## tetragonal IrTaO<sub>4</sub> (I4<sub>1</sub>md), for T = 300 K
r2SCAN meta-GGA results
lattice thermal conductivity (a): 14 W/(m K)
lattice thermal conductivity (b): 14 W/(m K)
lattice thermal conductivity (c): 12 W/(m K)

## Ta2Ni3S8 (Pbam)
r2SCAN meta-GGA results
volume: 19 Å³ per atom
observed: volume 18.10 Å³/atom (diffraction)